{"formula": "monoclinic TiMo₂SnSe₈", "sg": "C2/m, no. 12", "xc": "GFN1-xTB (tight binding)", "remark": "doubtful: it relaxed to a cell whose proportions differ from the given one's by over 8%", "min. optical phonon freq. at Γ (imag. as negative) [cm-1]": -81.26}
{"formula": "trigonal SrBi₂O₆", "sg": "P3̄1m, no. 162", "case": "-3% uniaxial strain along [0001]", "xc": "MACE-MPA-0 (machine-learned potential)", "min. optical phonon freq. at Γ (imag. as negative) [cm-1]": 77.97}
{"formula": "orthorhombic In₂AlAs₂Sb", "sg": "Imm2, no. 44", "case": "+2% uniaxial strain along [001]", "xc": "LDA", "min. optical phonon freq. at Γ (imag. as negative) [cm-1]": 45.75}
{"formula": "tetragonal ZnSnO₂", "sg": "P4mm, no. 99", "xc": "PBE+D3(BJ)", "min. optical phonon freq. at Γ (imag. as negative) [cm-1]": 144.5, "mean clamped-ion dielectric constant": 6.168, "long-wavelength refractive index n∞ averaged over polarisation directions": 2.483}
{"formula": "trigonal TiSiC₂", "sg": "P3m1, no. 156", "case": "-1% biaxial strain in the (0001) plane", "xc": "LDA", "min. optical phonon freq. at Γ (imag. as negative) [cm-1]": 198.3}
{"formula": "GeSnO3", "sg": "Pm-3m", "xc": "PBEsol", "min. optical phonon freq. at Γ (imag. as negative) [cm-1]": -240.1}
{"formula": "rhombohedral FeCoNi₂", "sg": "R3̄m, no. 166", "xc": "EAM (force field)", "min. optical phonon freq. at Γ (imag. as negative) [cm-1]": 88.09}
{"formula": "trigonal FePtNi", "sg": "P3m1, no. 156", "xc": "EAM (force field)", "min. optical phonon freq. at Γ (imag. as negative) [cm-1]": 74.35}
{"formula": "orthorhombic OsPAs", "sg": "Pmn2₁, no. 31", "xc": "PBE", "min. optical phonon freq. at Γ (imag. as negative) [cm-1]": 135.7}
{"formula": "CuPt-ordered GaAs₀.₅Sb₀.₅", "xc": "PET-OMat-S (machine-learned potential)", "min. optical phonon freq. at Γ (imag. as negative) [cm-1]": 49.19}
{"formula": "MoSe2", "case": "sheet, -0.5% biaxial strain in its plane", "xc": "revPBE", "min. optical phonon freq. at Γ (imag. as negative) [cm-1]": 155.0}
{"formula": "CuAu-I ordered In₀.₅Ga₀.₅As", "sg": "P4̄m2, no. 115", "xc": "PBE", "min. optical phonon freq. at Γ (imag. as negative) [cm-1]": 62.28}
{"formula": "4H-SiC", "sg": "P63mc", "case": "-2.4% biaxial strain in the (0001) plane, other dimensions held", "lab value": "unstrained SiC (4-layer polytype, P63mc): electronic permittivity = 6.56 (in the basal plane, long-wavelength limit of Cauchy fit to measured indices)", "xc": "PBE", "min. optical phonon freq. at Γ (imag. as negative) [cm-1]": 190.2, "mean clamped-ion dielectric constant": 7.030}
{"formula": "cubic perovskite CdZrO₃", "xc": "MACE-MPA-0 (machine-learned potential)", "min. optical phonon freq. at Γ (imag. as negative) [cm-1]": -182.3}
{"formula": "hexagonal MnB₂", "sg": "P6/mmm, no. 191", "case": "-3.6% biaxial strain in the (11-20) plane", "xc": "MACE-MPA-0 (machine-learned potential)", "remark": "not the ground state", "min. optical phonon freq. at Γ (imag. as negative) [cm-1]": 391.1}
{"formula": "tetragonal Lu₃InN₄", "sg": "I4/mmm, no. 139", "xc": "r2SCAN", "min. optical phonon freq. at Γ (imag. as negative) [cm-1]": 119.3}
{"formula": "trigonal IrOTe", "sg": "P3m1, no. 156", "xc": "MACE-MPA-0 (machine-learned potential)", "min. optical phonon freq. at Γ (imag. as negative) [cm-1]": 115.0}
{"formula": "monoclinic Cs₂Sn₂Cl₃Br₃", "sg": "Cm, no. 8", "xc": "LDA", "min. optical phonon freq. at Γ (imag. as negative) [cm-1]": 14.49}
{"formula": "monoclinic Ti₄MoAl₃", "sg": "Cm, no. 8", "xc": "EAM (force field)", "remark": "doubtful", "min. optical phonon freq. at Γ (imag. as negative) [cm-1]": 64.65}
{"formula": "rhombohedral RbLuS₂", "sg": "R3̄m, no. 166", "case": "on the lattice of CsLuS2", "xc": "PBE", "min. optical phonon freq. at Γ (imag. as negative) [cm-1]": 53.47, "mean clamped-ion dielectric constant": 4.758, "long-wavelength refractive index n∞ averaged over polarisation directions": 2.181, "birefringence Δn (ne − no)": -0.210}
{"formula": "sulvanite-type Cu₃TaS₄", "xc": "PET-OMAD-S (machine-learned potential)", "min. optical phonon freq. at Γ (imag. as negative) [cm-1]": 85.03}
{"formula": "rhombohedral PtNi₃Ge₄", "sg": "R3, no. 146", "xc": "PET-OMat-S (machine-learned potential)", "min. optical phonon freq. at Γ (imag. as negative) [cm-1]": 64.92}
{"formula": "rhombohedral Cd₃ZnSeTe₃", "sg": "R3m, no. 160", "xc": "Stillinger-Weber (force field)", "min. optical phonon freq. at Γ (imag. as negative) [cm-1]": 39.62}
{"formula": "cubic Li₂PdGa", "sg": "F4̄3m, no. 216", "xc": "PBEsol", "min. optical phonon freq. at Γ (imag. as negative) [cm-1]": 159.3}
{"formula": "cubic PbZrO₃", "sg": "Pm3̄m, no. 221", "case": "at 5 GPa", "xc": "BLYP", "min. optical phonon freq. at Γ (imag. as negative) [cm-1]": -120.2}
{"formula": "orthorhombic LaAu", "sg": "Cmcm, no. 63", "case": "+1% biaxial strain in the (001) plane", "xc": "PET-OMat-S (machine-learned potential)", "min. optical phonon freq. at Γ (imag. as negative) [cm-1]": 55.33}
{"formula": "tetragonal CsPbBr₂Cl", "sg": "P4/mmm, no. 123", "case": "+2% biaxial strain in the (110) plane, other dimensions held", "xc": "LDA", "min. optical phonon freq. at Γ (imag. as negative) [cm-1]": -38.22}
{"formula": "Zr3NbN4", "sg": "Cmmm", "case": "+2.25% shear strain between [001] and [010]", "xc": "PET-MAD-S 1.6 (machine-learned potential)", "min. optical phonon freq. at Γ (imag. as negative) [cm-1]": -72.46}
{"formula": "tetragonal Sr₂TaSnO₆", "sg": "P4/mmm, no. 123", "xc": "MACE-MPA-0 (machine-learned potential)", "min. optical phonon freq. at Γ (imag. as negative) [cm-1]": 11.19}
{"formula": "YNbO4", "sg": "P-4m2", "xc": "MACE-MPA-0 (machine-learned potential)", "min. optical phonon freq. at Γ (imag. as negative) [cm-1]": -182.8}
{"formula": "BiTeI", "case": "sheet", "xc": "BLYP", "min. optical phonon freq. at Γ (imag. as negative) [cm-1]": 56.43}
{"formula": "monoclinic ZrSi₅C₅Sn", "sg": "Cm, no. 8", "xc": "PET-OMat-S (machine-learned potential)", "min. optical phonon freq. at Γ (imag. as negative) [cm-1]": 94.03}